Ni$_{3}$PtSi$_{4}$ in No. 38 by DFT (r2SCAN) (remark: doubtful: it includes the strain energy of another functional's geometry) -> formation energy -0.44 eV/atom
BiSbS3 in C2/m by DFT (PBE) -> calculated direct gap E$_{g}$,dir 0.573 eV
Te$_{4}$Ti$_{3}$ in No. 12 by DFT (PBE) -> atomic volume 24.2 Å^3/atom
Ag$_{3}$O$_{4}$V in No. 121 by r2SCAN+D3(BJ)-ATM -> calculated direct gap E$_{g}$,dir 1.124 eV
C$_{6}$HfSi$_{5}$ in No. 6 by MACE-MPA-0 (machine-learned potential) -> arithmetic mean of the Voigt and Reuss shear moduli 69.10 GPa, polycrystalline Young's modulus (Hill) 184.1 GPa
CrMoS$_{4}$ in No. 187, +2.4% biaxial strain parallel to (0001) by r2SCAN+rVV10 -> lowest Γ-point phonon frequency excluding acoustic modes (imaginary reported as negative) 32.05 1/cm
Al$_{3}$La$_{2}$LuO$_{9}$ in No. 164 by DFT (r2SCAN) -> m$_{h}$* (harmonic average over directions) 0.856 m_0
CdO$_{3}$Zn$_{2}$ in No. 36, +2% biaxial strain parallel to (001) by DFT (PBE) (remark: without LO-TO splitting) -> top zone-centre optical mode 481 1/cm
Au$_{4}$LaO$_{8}$Rb in No. 82 by SCAN (remark: doubtful: it includes the strain energy of another functional's geometry) -> formation energy -1.24 eV/atom
Au$_{2}$BrCl in No. 109, -2.4% biaxial strain parallel to (001) by DFT (PBE) -> strain energy per atom 1.952 meV per atom, average in-plane normal stress (+ tensile, − compressive) -0.392 GPa
AlBa$_{2}$NbO$_{6}$ in No. 123 by GW (G0W0@PBE) -> calculated bandgap 1.85 eV
GaScN2 in P3m1 by DFT (PBEsol) -> density ρ 4.648 g/cm³, average distance from each atom to its closest neighbor 1.994 Å, unit cell dimension a 3.334 Å, c lattice constant 10.59 Å, mean Sc-site bond distance (CN = 4) 2.056 Å
Ag$_{3}$Cu$_{3}$Sn$_{2}$ in No. 6, -2% biaxial strain parallel to (100) by DFT (PBE) -> longest Sn–X distance (X = first-shell neighbor) 3.201 Å, ε$_{⊥}$ (normal to the (100) plane) 3.033 %
Co2Ni2Ag in R-3m by EAM (force field) (remark: without LO-TO splitting) -> top zone-centre optical mode 295 1/cm
Ba$_{2}$InO$_{6}$Ta in No. 123 by PET-MAD-S 1.6 (machine-learned potential) -> atomic volume 14.4 Å^3/atom
Eu6Pt13Al4 in Im-3m by PBE+U -> atomic volume 20.0 Å^3/atom
CrTa$_{2}$TiW$_{2}$ in No. 12, uniaxial strain ∥ [100]: +1.2% by r2SCAN+rVV10 -> DOS within ~0.2 eV of E$_{F}$ 0.393 states/eV per atom
Na$_{2}$NbO$_{6}$Ta in No. 123 by optB88-vdW -> formation energy -2.96 eV/atom
Cl$_{4}$IRb$_{5}$ in No. 123, at 0.5 gigapascals by DFT (PBE) -> lowest Γ-point phonon frequency excluding acoustic modes (imaginary reported as negative) -35.90 1/cm
AuCl$_{6}$Cs$_{2}$Na in No. 139 by DFT (PBE) -> unit cell dimension a 7.383 Å, c lattice constant 12.00 Å, density ρ 3.546 g/cm³, average distance from each atom to its closest neighbor 2.685 Å, minimum distance from Cs to its nearest neighbors 3.711 Å, longest Cs–X distance (X = first-shell neighbor) 3.988 Å
N$_{8}$PbSi$_{5}$ in No. 166, +3% biaxial strain parallel to (0001) by DFT (PBEsol) -> unit cell dimension a 5.821 Å, c lattice constant 14.11 Å, density ρ 5.531 g/cm³, average distance from each atom to its closest neighbor 1.886 Å, minimum distance from Pb to its nearest neighbors 2.160 Å, longest Pb–X distance (X = first-shell neighbor) 2.160 Å
Cd$_{4}$MgO$_{5}$ in No. 8, at 10 gigapascals by DFT (PBEsol) -> longest Mg–X distance (X = first-shell neighbor) 1.940 Å, ΔV/V -7.606 %
WMo3N4 in P3m1, -1.6% biaxial strain in the (0001) plane by PET-OMat-S (machine-learned potential) -> atomic volume 9.9 Å^3/atom
InN$_{4}$Sc$_{2}$Y in No. 10 by DFT (PBEsol) -> formation energy -1.65 eV/atom
BaSr2Sn3O9 in P4/mmm by DFT (r2SCAN) -> conduction-band effective mass 0.22 m_0
BiNaSe$_{2}$ in No. 166 by DFT (r2SCAN) -> atomic volume 26.9 Å^3/atom
AlGaPSb in No. 24, under +5.4% shear between [100] and [001] by WC (remark: doubtful: the gap is so narrow that the bands may be inverted) -> conduction-band effective mass 0.07 m_0
Bi$_{4}$ClO$_{4}$P in No. 12 by PBE+D3 (remark: doubtful: the gap is so narrow that the bands may be inverted) -> m$_{h}$* (harmonic average over directions) 0.345 m_0
Pb$_{3}$S$_{5}$SnZn in No. 107 by DFT (PBEsol) -> density ρ 6.684 g/cm³, average distance from each atom to its closest neighbor 2.586 Å, unit cell dimension a 4.106 Å, c lattice constant 28.47 Å, mean Zn-site bond distance (CN = 6) 2.710 Å
Hg$_{2}$LiNaTe$_{2}$ in No. 164 by revTPSS -> DOS within ~0.2 eV of E$_{F}$ 0.423 states/eV per atom
AlCoPd$_{2}$ in No. 156, at 2.5 gigapascals by DFT-LDA -> DOS within ~0.2 eV of E$_{F}$ 0.967 states/eV per atom, average Fermi velocity 2.834 10⁵ m/s, spin polarization near E$_{F}$ -44.98 %, highest spin moment of any atom 1.074 Bohr magnetons
α-F$_{2}$Pb in No. 62, +3.6% biaxial strain parallel to (001) by DFT (PBEsol) -> atomic volume 16.3 Å^3/atom [experiment: unstrained F2Pb (Pnma): volume = 15.91 Å³/atom (diffraction)]